formula  symmetry  system  method  volume [Å³/atom]  expt.
HfWTi2O8  Pmmm  under biaxial strain of +0.8% in the (001) plane  GGA-PBEsol  11  -
B2 CoGa  Pm-3m  -3.6% uniaxial strain along [110]  PET-OMAD-S (machine-learned potential)  11  unstrained CoGa (Pm-3m): volume 11.98 Å³/atom (diffraction)
ordered Hf0.5Zr0.5SnO4  Pm  -  PET-OMat-S (machine-learned potential)  19  -
rock-salt NaCl  Fm-3m  -1.5% axial strain in the [111] direction  GGA-PBEsol  22  unstrained NaCl (Fm-3m): volume 22.43 Å³/atom (diffraction)
BiSbO4  P-4m2  at 15 GPa  optB88-vdW  12  BiSbO4 (C2/c) at ambient pressure: volume 12.86 Å³/atom (293 K, diffraction)
Fe15Co  Pm-3m  +1% uniaxial strain along [001]  GGA-PBEsol  11  -
ordered MoS1.5Te0.5  Imm2  under biaxial strain of +1.5% in the (010) plane  MACE-MPA-0+D3(BJ) (machine-learned potential)  20  -
α-quartz SiO2  P3221  +1% uniaxial strain along [1-100]  non-SCC DFTB (tight binding)  12  unstrained SiO2 (P3121): volume 12.56 Å³/atom (diffraction)
Rb4Co7Ge2  R-3m  -  GGA-PBE  25  -
AgInI2  I4/mcm  under biaxial strain of +2% in the (110) plane  r2SCAN meta-GGA  35  -
BaAuTeF  P4/nmm  -  PBE+D3(BJ)  24  -
MoFeB2  Pmc2_1  -  SevenNet-l3i5 (machine-learned potential)  9  -